According to PBEsol+SOC, Ni3Sb in P63/mmc, no. 194 ((0001) plane strained biaxially by +0.5%) has a computed band gap of 0.0 eV.
At the vdW-DF-C09 level, Cs2TlMnH6 in Fm-3m shows an E_f of -0.2 eV/atom.
At the rev-vdW-DF2 level, an isolated sheet of GeScSbSe4 (remark: doubtful) shows an E_vac − E_VBM of 6.0 eV.
At the DFT-PBEsol level, FePt in Pm-3m (remark: not the ground state) shows a net magnetic moment μ of 1.7 Bohr magnetons per atom. Measurements on FePt (P4/mmm) find a saturation moment per atom of 1.7 μB (magnetization).
At the DFT (LDA) level, ordered Hf0.75Zr0.25Se2 in P2/m, no. 10 (remark: doubtful: it includes the strain energy of another functional's geometry) shows an energy difference ΔE with respect to the C2/m ordered configuration of 0.108 meV per atom.
According to r2SCAN+D4, orthorhombic Sb2Se3 in Pnma, no. 62 ((100) plane strained biaxially by -0.75%) has a computed band gap of 1.1 eV. In the lab, unstrained Sb2Se3 (Pnma) shows a band gap of 1.2 eV (300 K).
At the DFT-PBE level, an isolated sheet of SnS2 shows an E_vac − E_VBM of 6.3 eV.
At the PBE+D3(BJ) level, W3VS8 in Imm2, no. 44 (uniaxially strained by -0.5% along [100]) shows a N(E) within ~0.4 eV of E_F of 0.237 states/eV per atom, a strain energy per atom of 0.334 meV per atom and a uniaxial stress (+ tensile, − compressive) of -1.159 GPa.
At the DFT-PBEsol level, ordered GeS0.5Te0.5 in Pm, no. 6 (+1.5% shear, axes [001] and [010]) shows a strain energy per atom of 0.174 meV per atom and a τ of 0.156 GPa.
At the DFT (LDA) level, VAg3 in Pm-3m, no. 221 shows a N(E) within ~0.2 eV of E_F of 0.729 states/eV per atom, an avg. Fermi velocity v_F of 3.304 10⁵ m/s, a spin polarization near the Fermi level of 23.26 % and a largest local magnetic moment (spin contribution) of 2.388 μ_B.
According to DFT-PBEsol, PdHg2Zn in Pmm2, no. 25 ((001) plane strained biaxially by -1.5%) has a unit-cell edge length a of 3.040 Å, a cell length b of 4.425 Å, a c of 5.156 Å, a crystal density of 13.72 g/cm3, an average nearest-neighbor distance ⟨d_NN⟩ of 2.756 Å and a shortest center-to-vertex distance in the Hg coordination polyhedron of 2.830 Å.
According to PW91, RbBiO3 in Pm-3m, no. 221 has a cell volume per atom of 16 Å³ per atom.
At the EAM (force field) level, PtCo5Pd2 in P3m1 (remark: without LO-TO splitting) shows a highest-frequency Γ mode without LO–TO splitting of 313 cm^-1.
At the DFT-PBE level, In3Te2S in P-3m1, no. 164 ((0001) plane strained biaxially by +0.75%) shows a cell volume per atom of 29 Å³ per atom.
At the PBE+D3(BJ) level, W3SnS4Se4 in Pmm2, no. 25 shows an E_f of -0.5 eV/atom.
According to PET-MAD-S 1.6 (machine-learned potential), ZrWTe4 in Pc, no. 7 (remark: without LO-TO splitting) has a highest-frequency Γ mode without LO–TO splitting of 217 cm^-1.